Computed values

alpha-quartz SiO$_{2}$(0001) surface, 9.1 Å thick by HSE06@PBE -> E$_{vac}$ − E$_{VBM}$ 9.7 eV [experiment: SiO2 (amorphous): ionisation energy 9.4 eV]
MoCrAl [I4mm], neutral vacant molybdenum site (Va$_{\mathrm{Mo}}$), supercell size: 27 atoms, reference: pure elements by DFT-PBE (remark: doubtful) -> energy of formation 2.3 eV
Y$_{2}$CaSe$_{4}$ [Fd$\bar{3}$m] by DFT-PBE -> average volume per atom 31 Å³/atom
L21 MnAu$_{2}$Al(110) surface, 9.0 Å thick by DFT-PBE -> specific surface energy 1.0 J m⁻²
ordered W$_{0.5}$Mo$_{0.5}$Se$_{2}$, tantalum replacing tungsten (Ta$_{\mathrm{W}}$) in a sheet, 1 out of 6 by PET-OMat-S (machine-learned potential) -> substitution energy -0.9 eV
tetragonal WSi$_{2}$, rhenium replacing tungsten (Re$_{\mathrm{W}}$), 1 out of 9 by DFT-PBEsol -> density of states N(E) averaged over approximately E$_{F}$ ± 0.4 eV 0.150 states/eV per atom
rutile SnO$_{2}$(001) surface, 6.4 Å thick by rigid-ion Morse (force field) -> specific surface energy 2.4 J m⁻²
HfSn$_{3}$O$_{8}$ [Cmmm], antimony replacing tin (Sb$_{\mathrm{Sn}}$) (site 1 of 2), 1 out of 6 by DFT-r2SCAN -> unit-cell parameter a 6.777 Å, b-axis lattice constant 6.793 Å, c-axis lattice parameter 6.460 Å, doped-site bond distance d$_{avg}$, averaged over the 6 nearest neighbours 2.093 Å, change in average atomic volume 1.290 %
Ag$_{3}$CuSn$_{2}$(010) surface [Immm], 4.2 Å thick by DFT-PBE (remark: doubtful) -> density of states N(E) averaged over approximately E$_{F}$ ± 0.2 eV 0.312 states/eV per atom
Cu$_{2}$TlTe$_{2}$ [I4/mmm], silver replacing copper (Ag$_{\mathrm{Cu}}$), 1 out of 10 by MACE-MPA-0 (machine-learned potential) -> substitution energy 0.1 eV
ordered Hf$_{0.25}$Ti$_{0.75}$Si$_{2}$ [C2], arsenic replacing silicon (As$_{\mathrm{Si}}$) (next to 2 Si and 4 Ti), 1 out of 24 by DFT-r2SCAN -> unit-cell parameter a 3.570 Å, b-axis lattice constant 13.91 Å, c-axis lattice parameter 7.166 Å, doped-site bond distance d$_{avg}$, averaged over the 6 nearest neighbours 2.546 Å, change in average atomic volume 0.700 %
SnC [P6$_{3}$mc], neutral vacant tin site (Va$_{\mathrm{Sn}}$) (site 1 of 2), 32-atom simulation cell, +0.8% equibiaxial strain parallel to (0001) by DFT-PBEsol -> mean radial displacement of the defect's first coordination shell (positive outward) 0.211 Å, maximum host-atom displacement Δr$_{max}$ 0.228 Å
ScSb3Se2Te4 [Pm], sheet, 1 layer by r2SCAN+rVV10 (remark: doubtful) -> E$_{vac}$ − E$_{VBM}$ 5.4 eV
TaNbAsP(010) surface [Pc], 4.8 Å thick by SevenNet-l3i5 (machine-learned potential) -> specific surface energy 1.4 J m⁻²
InGaSbBi(11$\bar{2}$0) surface [R3m], 6.8 Å thick by DFT-PBEsol -> mean nearest-neighbour (NN) spacing 2.739 Å, z$_{max}$ − z$_{min}$ of the slab's atomic positions 5.326 Å, shortest interatomic contact 2.665 Å
HfSeS, ultrathin sheet by DFT-PBE -> E$_{mix}$ (reference: HfS$_{2}$ and HfSe$_{2}$ sheets of the same type) 2.265 meV atom⁻¹
LiO$_{4}$Br, selenium replacing bromine (Se$_{\mathrm{Br}}$) in a sheet, 1 out of 4 by DFT-PBEsol -> total magnetic moment per cell 1 μB, highest spin moment of any atom 0.189 μB
FeCo$_{2}$Ni(110) surface [P4/mmm], 5.2 Å thick by DFT (LDA) -> density of states N(E) averaged over approximately E$_{F}$ ± 0.2 eV 1.438 states/eV per atom, spin polarization near the Fermi level -76.26 %, highest spin moment of any atom 2.891 μB
MgZn$_{2}$O$_{3}$ [P3m1], yttrium replacing magnesium (Y$_{\mathrm{Mg}}$), +0.75% biaxial strain in the (0001) plane (cubic {111}), 1 in 4 substituted by MACE-MPA-0 (machine-learned potential) -> substitution energy -0.3 eV
TiTaSi$_{2}$ [Immm], zirconium replacing titanium (Zr$_{\mathrm{Ti}}$), 1 out of 8 by DFT-PBEsol -> substitution energy 0.2 eV
InGaAlP3 [Cm], (010) surface, 4.0 Å film by PET-OMat-S+D3(BJ) (machine-learned potential) -> specific surface energy 0.8 J m⁻²
Zr2Fe [I4/mcm], (101) surface, 10.4 Å film by PET-OMat-S (machine-learned potential) -> specific surface energy 1.6 J m⁻²
YSc$_{2}$In$_{2}$N$_{5}$(110) surface [I4mm], 7.0 Å thick by PET-OMat-S (machine-learned potential) -> specific surface energy 0.8 J m⁻²
RuRhAl$_{2}$(110) surface [P4/mmm], 4.2 Å thick by PW91 (remark: doubtful: it includes the strain energy of another functional's geometry) -> specific surface energy 2.2 J m⁻²
SbTe$_{2}$I [Pmma] by DFT-PBEsol -> density of states N(E) averaged over approximately E$_{F}$ ± 0.2 eV 0.323 states/eV per atom
NiSi$_{2}$ [Fm$\bar{3}$m], palladium replacing nickel (Pd$_{\mathrm{Ni}}$), 1 out of 8 by r2SCAN+rVV10 -> density of states N(E) averaged over approximately E$_{F}$ ± 0.4 eV 0.283 states/eV per atom
SnPtS$_{4}$, ultrathin sheet by DFT-HSE06 -> electron affinity (EA) 4.6 eV
YNbO$_{4}$ [P2/c] by DFT-PBEsol -> unit-cell parameter a 5.090 Å, b-axis lattice constant 5.394 Å, c-axis lattice parameter 5.281 Å, theoretical density 5.662 g cm⁻³, mean nearest-neighbour (NN) spacing 1.967 Å, angle β between the conventional lattice vectors a and c 96.10 ° [experiment: YNbO4 (C2/c): density 5.52 g/cm³]
WS$_{2}$ [P6$_{3}$/mmc], ultrathin sheet, 1-layer-thick film by optB88-vdW -> electron affinity (EA) 4.0 eV [experiment: WS2 (R3m): electron affinity 3.62 eV (film, 1 layer, inverse photoemission with UPS)]
bcc In(111) surface, 10.7 Å thick by DFT (LDA) -> density of states N(E) averaged over approximately E$_{F}$ ± 0.2 eV 0.532 states/eV per atom
RhGe [Pnma], (100) surface, 5.7 Å film by DFT-PBE (remark: doubtful) -> density of states N(E) averaged over approximately E$_{F}$ ± 0.2 eV 0.609 states/eV per atom
fluorite-type AuGa$_{2}$, neutral hydrogen at an interstitial site (H$_{\mathrm{i}}$), Ga-rich limit, 24-atom supercell by DFT-r2SCAN -> energy of formation 0.9 eV